Crystal	Symmetry	Case	Method	Remark	Result	experiment
CaSc2Ni	P4/mmm	-	r2SCAN	-	DOS within ~0.2 eV of EF 1.035 states/eV per atom; mean Fermi velocity ⟨vF⟩ 3.166 10⁵ m/s	-
Cu₃NS₄	#121	-	BEEF-vdW	-	DOS within ~0.2 eV of EF 0.386 states/eV per atom	-
IrGe	#62	at 3 GPa	r2SCAN	-	DOS within ~0.2 eV of EF 0.504 states/eV per atom	-
Co4Fe3Ni	P-4m2	at 3 GPa	r2SCAN	-	DOS within ~0.2 eV of EF 0.579 states/eV per atom; spin polarisation of the electronic states near the Fermi level -48.46 %; largest local magnetic moment (spin contribution) 2.978 μB; μ_orb of the most magnetic element 0.051 μB	-
Ru2Ta2C3	C2/m	-	HSE03	-	DOS within ~0.2 eV of EF 0.285 states/eV per atom	-
Nb₃S₂	#139	-	GFN1-xTB (tight binding)	doubtful: it relaxed to a cell whose proportions differ from the given one's by over 8%	DOS within ~0.2 eV of EF 1.517 states/eV per atom; G_VRH 40.61 GPa; E_VRH 103.8 GPa; elastic stiffness coefficient c11 120.4 GPa; elastic stiffness coefficient c12 74.95 GPa; elastic stiffness coefficient c13 45.70 GPa	-
GaCoNiV	#216	-	r2SCAN	-	DOS within ~0.2 eV of EF 0.953 states/eV per atom; mean Fermi velocity ⟨vF⟩ 1.603 10⁵ m/s; spin polarisation of the electronic states near the Fermi level 66.39 %; largest local magnetic moment (spin contribution) 1.366 μB	-
Pt₂NiCo	#187	-	HSE06	-	DOS within ~0.2 eV of EF 0.550 states/eV per atom; spin polarisation of the electronic states near the Fermi level -45.42 %; largest local magnetic moment (spin contribution) 2.382 μB	-
Pd₂Au₅W	#69	-	LDA	-	DOS within ~0.2 eV of EF 0.698 states/eV per atom	-
Pt₂PdSi₄	#166	(0001)-plane biaxial strain: -2.4%	r2SCAN	-	DOS within ~0.2 eV of EF 0.317 states/eV per atom; strain energy Es 18.81 meV/atom; average of the two in-plane principal stresses (tension taken as positive) -7.955 GPa	-
Ni₃AgSb₂Bi	#8	-	PBEsol	-	DOS within ~0.2 eV of EF 0.456 states/eV per atom	-
L10 PtNi	#123	-	v2-sregTM	-	DOS within ~0.2 eV of EF 1.044 states/eV per atom; mean Fermi velocity ⟨vF⟩ 3.973 10⁵ m/s; spin polarisation of the electronic states near the Fermi level -52.32 %; largest local magnetic moment (spin contribution) 0.762 μB	Ni0.5Pt0.5 (alloy, Fm-3m): ordered moment 0.28 μB (for Ni, magnetic diffuse neutron scattering)
Ni₂KSe₂	#139	-	vdW-DF-cx	-	DOS within ~0.2 eV of EF 1.117 states/eV per atom	-
Cd5S3SeTe	R3m	-	PBEsol	doubtful	DOS within ~0.2 eV of EF 0.149 states/eV per atom	-
Al₃CoPt₂	#123	-	WC	-	DOS within ~0.2 eV of EF 0.534 states/eV per atom	-
Ca2ScVO6	P4/mmm	-	PBEsol	-	DOS within ~0.2 eV of EF 0.105 states/eV per atom	-
Mo₃Ta	#71	+1% [001] uniaxial strain	r2SCAN	-	DOS within ~0.2 eV of EF 0.444 states/eV per atom; mean Fermi velocity ⟨vF⟩ 7.645 10⁵ m/s; strain energy Es 1.404 meV/atom; σ (uniaxial, tension positive) 2.769 GPa	-
PtMn₃	#221	-	r2SCAN	not the ground state	DOS within ~0.2 eV of EF 0.751 states/eV per atom; mean Fermi velocity ⟨vF⟩ 3.376 10⁵ m/s; spin polarisation of the electronic states near the Fermi level -61.86 %; largest local magnetic moment (spin contribution) 3.929 μB	ordered moment 3 μB (for Mn, give or take 0.3, at 77 K, by neutron diffraction, on a powder)
PbGe₃	#115	(110)-plane biaxial strain: -1%	WC	-	DOS within ~0.2 eV of EF 0.113 states/eV per atom	-
L10 IrTi	-	-1.6% [001] uniaxial strain	PBEsol	-	DOS within ~0.2 eV of EF 0.974 states/eV per atom; mean Fermi velocity ⟨vF⟩ 4.251 10⁵ m/s; σ (uniaxial, tension positive) -3.500 GPa	-
TiMoInC	P63mc	-	rev-vdW-DF2	-	DOS within ~0.2 eV of EF 0.416 states/eV per atom	-
hcp Ni	P63/mmc	-1.5% uniaxial strain along [0001]	PBEsol+SOC	-	DOS within ~0.2 eV of EF 2.015 states/eV per atom; largest local magnetic moment (spin contribution) 0.628 μB; magnitude of the largest atomic orbital magnetic moment 0.048 μB	unstrained Ni (Fm-3m): ordered moment 0.62 μB (for Ni, neutron scattering)
BaPbGe2O6	Fm-3m	on the lattice of SrPbGe2O6	PBEsol	-	DOS within ~0.2 eV of EF 0.077 states/eV per atom; G_VRH 132.7 GPa; E_VRH 329.6 GPa; elastic stiffness coefficient c11 341.3 GPa; elastic stiffness coefficient c12 148.9 GPa; elastic stiffness coefficient c44 164.6 GPa	-
GaHf₃N₂	#71	-	r2SCAN	-	DOS within ~0.2 eV of EF 0.264 states/eV per atom	-